Simulation summary

DFT-r2SCAN run on hexagonal Er₃NiSi₅ in P6̄2m, #189 finished: cell volume per atom = 17.2 Å³/atom
DFT-r2SCAN run on trigonal LiScZnP₂ in P3m1, #156 finished: net spin moment = 0.00 μB per atom
DFT-PBE run on cubic NdMg₃ in Fm3̄m, #225 finished: cell volume per atom = 25.5 Å³/atom [experimental value: volume = 25.23 Å³/atom (diffraction)]
a learned potential, harmonic, on a structure that the potential relaxed and DFT didn't run on orthorhombic Ba₂InO₂N in Cmc2₁, #36 finished: lowest Γ-point optical phonon frequency from a machine-learned potential (negative if imaginary) = 68 cm^-1, MLIP highest zone-center phonon frequency without the non-analytical correction = 538 cm^-1, MLIP-predicted frequency of the softest cell-doubling mode (negative for an unstable mode) = 40 cm^-1, frequency of the most unstable phonon mode with a machine-learned interatomic potential (negative, or 0 if all modes are stable) = 0 cm^-1, highest phonon frequency from a machine-learned interatomic potential = 603 cm^-1, average phonon frequency from a machine-learning interatomic potential = 237 cm^-1
r2SCANh run on NdVO4 in I41/amd finished: enthalpy of formation = -3.28 eV per atom
r2SCAN+rVV10 run on LaAuBi2 in P4/nmm finished: density = 11.32 g/cm^3, formation energy ΔE_cp relative to the most competing phases = 54 meV atom⁻¹, atomization energy per atom = 4.02 eV per atom, density of states at the Fermi energy = 0.37 per eV per atom
DFT-r2SCAN run on Sr2ErRuO6 in P21/c finished: maximum altermagnetic splitting ΔE_max = 0.10 eV, mean altermagnetic band splitting = 0.013 eV, altermagnetic (AM) stabilisation energy ΔE = min(E_non-AM) − min(E_AM) = 0.4 meV per magnetic atom
PBEsol+DMFT at 600 K run on rhombohedral MgMnS₂ in R3̄m, #166, double counting: following, kelvin: 600 finished: share of the density of states projected onto magnetic ions at the poorer edge of that gap = 0.0 %
PBEsol+DMFT at 600 K run on orthorhombic KFeCl₃ in Pnma, #62 finished: share of the density of states projected onto magnetic ions at the poorer edge of that gap = 91 %
DFT-PBE run on cubic V₆NiTe in Pm3̄, #200 finished: density = 7.33 g/cm^3, formation energy ΔE_cp relative to the most competing phases = 100 meV atom⁻¹, atomization energy per atom = 5.00 eV per atom, density of states at the Fermi energy = 1.69 per eV per atom
DFT-HSE06 run on M'-YTaO₄ finished: calculated band-gap energy = 5.76 eV [experimental value: optical gap = 5.1 eV (at an unstated temperature, from absorption and luminescence, on a powder)]
DFT-r2SCAN run on FeNiGe in P-62m finished: density = 8.20 g/cm^3, formation energy ΔE_cp relative to the most competing phases = 87 meV atom⁻¹, atomization energy per atom = 4.50 eV per atom, density of states at the Fermi energy = 0.41 per eV per atom
DFT-r2SCAN run on tetragonal Na₃TlPb₄ in I4₁22, #98 finished: density = 8.02 g/cm^3, formation energy ΔE_cp relative to the most competing phases = 36 meV atom⁻¹, atomization energy per atom = 2.25 eV per atom, density of states at the Fermi energy = 0.45 per eV per atom
PBEsol+DMFT at 600 K with a fixed double counting run on tetragonal Mo₂CrB₂ in P4/mbm, #127, double counting: fixed, kelvin: 600 finished: magnetic-ion character at the poorer band edge in DMFT, set to 0 if gapless or if a wide band determines the gap = 0.0 %
r2SCAN+U+rVV10 run on Ni2SiO4 in Cmmm finished: cell volume per atom = 9.7 Å³/atom [experimental value: Ni2SiO4 (Pnma): volume = 10.10 Å³/atom (298 K, diffraction)]
DFT-r2SCAN run on cubic Ba₂BiNbO₆ in Fm3̄m, #225 finished: density = 7.01 g/cm^3, formation energy ΔE_cp relative to the most competing phases = 38 meV atom⁻¹, atomization energy per atom = 5.66 eV per atom
DFT-r2SCAN run on Li2NiAl2O5 in Cm finished: bulk modulus B_0 = 178 GPa
r2SCAN+rVV10 run on monoclinic TlScZrS₆ in C2/m, #12 finished: density = 4.48 g/cm^3, formation energy ΔE_cp relative to the most competing phases = 36 meV atom⁻¹, atomization energy per atom = 4.76 eV per atom
r2SCAN+rVV10 run on Cs2CoI4 in Pnma finished: cell volume per atom = 44.5 Å³/atom
HSEsol run on AgBeSiP5 in I-4 finished: calculated smallest direct band-gap energy E_g,dir = 0.72 eV, density = 3.58 g/cm^3
DFT-r2SCAN run on hexagonal CaCo₃Ge₂ in P6/mmm, #191 finished: cell volume per atom = 14.5 Å³/atom
DFT-r2SCAN run on CuFeS2 in P-42m (remark: the magnetic order is undecided) finished: site magnetic moment (max.) = 3.21 Bohr magnetons, μ_0M = 0.00 T [experimental value: CuFeS2 (chalcopyrite, tetragonal, I-42d): ordered moment = 3.85 μB (for Fe, powder neutron diffraction)]
r2SCAN+rVV10 run on tetragonal CsPb₂IBr₄ in I4/mcm, #140 finished: enthalpy of formation = -1.25 eV per atom
r2SCAN0 run on tetragonal SrZnF₄ in I4₁/a, #88 finished: enthalpy of formation = -3.51 eV per atom
DFT-r2SCAN run on hexagonal NbMoSi₄ in P6₄22, #181 finished: bulk modulus B_0 = 201 GPa
r2SCAN+rVV10 run on orthorhombic ZnAl₂Te₄ in Pmm2, #25 finished: cell volume per atom = 30.7 Å³/atom
DFT-HSE06 run on orthorhombic perovskite BiInO₃ in Pna2₁, #33 finished: calculated band-gap energy = 4.18 eV
HSE06+D3 run on rhombohedral Lu₂Po₂S in R3̄m, #166 finished: calculated band-gap energy = 0.00 eV
DFT-HSE06 run on orthorhombic BaSrZr₂O₆ in Pmc2₁, #26 finished: calculated band-gap energy = 5.01 eV
DFT-PBE run on monoclinic LiFe₃O₅ in P2₁, #4 finished: net spin moment = 0.00 μB per atom
DFT-PBE run on hexagonal LuCuSi in P6₃/mmc, #194 finished: enthalpy of formation = -0.63 eV per atom
DFT-r2SCAN run on hexagonal Ni₂Au₇P in P6₃/mmc, #194 finished: rigidity modulus = 15 GPa, E = 43 GPa